ordered SnS0.8Se1.2 [P-3m1, no. 164] by rev-vdW-DF2 -> volume 24.9 Å³/atom
HfAu4S4 [I-42m, no. 121] by MACE-MPA-0 (machine-learned potential) -> volume 23.0 Å³/atom
GeSi2O6 [C222, no. 21], -1.6% isotropic strain within the (001) plane by PBE -> volume 14.7 Å³/atom
ordered Ge0.5Si0.5O2 [P312, no. 149] by MACE-MPA-0+D3(BJ) (machine-learned potential) -> volume 16.7 Å³/atom
L10 CuAu [P4/mmm, no. 123], -0.5% isotropic strain within the (001) plane by r2SCAN -> volume 14.5 Å³/atom; vs expt.: unstrained CuAu (P4/mmm): volume = 14.39 Å³/atom (diffraction)
Si6C5Ge [Cm, no. 8] by PET-OMAD-S (machine-learned potential) -> volume 11.7 Å³/atom
Sn2CSi5 [Cmm2, no. 35] by PET-OMAD-S (machine-learned potential) -> volume 20.2 Å³/atom
SnHg2Se4 [I-4, no. 82] by LDA -> volume 26.6 Å³/atom; vs expt.: volume = 27.55 Å³/atom (diffraction)